Calculated properties

## GeSi$_3$ [Cmcm], (110) face, film thickness: 12.7 Å, termination: H
PBE results
CBM depth below vacuum: 3.74 eV

## BaAgBi [P6$_3$/mmc], neutral $\mathrm{H_{i}}$ defect, supercell of 24 atoms
WC results
theoretical occupied-unoccupied gap: 0.000 eV

## CSi3 [Pm], neutral O interstitial, 24-atom cell, C-rich
SevenNet-l3i5 (machine-learned potential) results
ΔE$_f$: -3.07 eV

## SnGeO$_4$ [I4$_1$/a], (001) face, 8.0 Å thick
rigid-ion Morse (force field) results
surface energy: 0.99 J/m^2

## KNa$_3$Te$_2$O$_6$ [P-3]
PBEsol results
density ρ: 3.949 g/cm³
average nearest-neighbor distance ⟨d$_{NN}$⟩: 2.100 Å
cell length a: 5.923 Å
cell parameter along the c axis: 6.357 Å
mean separation ⟨d⟩ between potassium and its 6 closest neighbors: 2.632 Å
mean separation ⟨d⟩ between sodium and its 6 closest neighbors: 2.610 Å

## Ni [Fm-3m]
PBE results
electronic density of states near the Fermi level (within about 0.4 eV): 1.548 states/eV per atom
spin polarization around the Fermi energy: -68.82 %
highest spin moment of any atom: 0.649 μ_B
directionally averaged bare plasma frequency: 6.989 eV
direction-averaged ρλ: 4.165 10⁻¹⁶ Ω m²
expt.: ordered moment 0.6 μB (fcc, for Ni, 0 K, neutron diffraction), plasma energy 4.9 eV; Ni (Fm-3m): product of resistivity and mean free path 18.3 10⁻¹⁶ Ω m² (film, 295 K, by Fuchs' model, Fuchs-Sondheimer fit of resistivity against thickness)

## SnSi$_3$ [R3m], (11-20) face, film thickness: 12.2 Å, termination: H
LDA results
remark: doubtful: it includes the strain energy of another functional's geometry
surface formation energy with respect to the bulk and H$_2$ molecules: 0.059 J/m^2

## HfO2 [Pca21], (100) surface, 7.9 Å film
LDA results
CBM depth below vacuum: 3.40 eV
expt.: HfO2 (phase not stated): electron affinity 2.5 eV